First-principles data

When Na2CO3 (C2/m) is measured, the volume is 11.52 Å³/atom (diffraction).
Task: estimate the r²SCAN result for Na2CO3 (C2/m).
Answer: average volume per atom 11.1 A^3/atom

Q: What does PET-OMAD-S (machine-learned potential) give for AgCuSn (I4/mmm, no. 139)?
A: The average volume per atom is 17.5 A^3/atom.

Measurements on SiO2 (Cc) find a volume of 14.65 Å³/atom (diffraction).
Q: What does MACE-MPA-0 (machine-learned potential) give for SiO2 (Cc, no. 9)?
A: The average volume per atom is 15.8 A^3/atom.

In experiments on KO3Br (R3m), the volume is 16.95 Å³/atom (diffraction).
Q: What does GGA-PBEsol give for KO3Br (R3m, no. 160)?
A: The average volume per atom is 16.8 A^3/atom.

Measurements on CsI (Pm-3m) find a volume of 47.62 Å³/atom (diffraction).
Task: estimate the GGA-PBEsol result for CsI (Fm-3m).
Answer: average volume per atom 55.9 A^3/atom

Experimentally, BaTiO3 (P4mm) has a volume of 12.81 Å³/atom (298 K, diffraction).
Task: estimate the BLYP result for tetragonal perovskite BaTiO3.
Answer: average volume per atom 14.2 A^3/atom

Q: What does r2SCAN+D3(BJ)-ATM give for TaSnS4 (P2/m)?
A: The average volume per atom is 22.2 A^3/atom.

Q: What does PET-OMat-S (machine-learned potential) give for In2GaAlAs4 (Pmm2)?
A: The average volume per atom is 26.5 A^3/atom.

Experimentally, SiC (F-43m) has a volume of 10.35 Å³/atom (diffraction).
Q: What does AM05 give for 3C-SiC (F-43m, no. 216)?
A: The average volume per atom is 10.3 A^3/atom.

Task: estimate the GGA-PBEsol result for PdNiIn3 (P3m1).
Answer: average volume per atom 18.5 A^3/atom

Task: estimate the PET-OMat-S (machine-learned potential) result for GaAl2AsSb2 (P3m1, no. 156).
Answer: average volume per atom 27.8 A^3/atom

As measured, ZnS (P63mc) has a volume of 19.81 Å³/atom (diffraction).
Task: estimate the GGA-PBE result for 2H-ZnS.
Answer: average volume per atom 20.2 A^3/atom

Task: estimate the GGA-PBE result for Ru2GeSi (P21, no. 4).
Answer: average volume per atom 14.0 A^3/atom

Q: What does PET-OMat-S (machine-learned potential) give for In3GaSb4 (Cm)?
A: The average volume per atom is 34.9 A^3/atom.

Q: What does SevenNet-0+D3(BJ) (machine-learned potential) give for In2GaAs3 (Cc, no. 9)?
A: The average volume per atom is 26.5 A^3/atom.

Task: estimate the GGA-PBE result for TiWC (P3m1, no. 156).
Answer: average volume per atom 12.6 A^3/atom